Calculations on cubic LaFeF6 (No. 225) (+0.8% (110) biaxial strain) with r2SCAN yield a total magnetic moment per atom of 0.62 Bohr magnetons per atom.
Calculations on cubic MnFeNiGa (No. 216) with PBEsol+SOC yield a total magnetic moment per atom of 1.00 Bohr magnetons per atom. In the lab, it shows a saturation moment per atom of 0.8625 μB (5 K, SQUID magnetometry).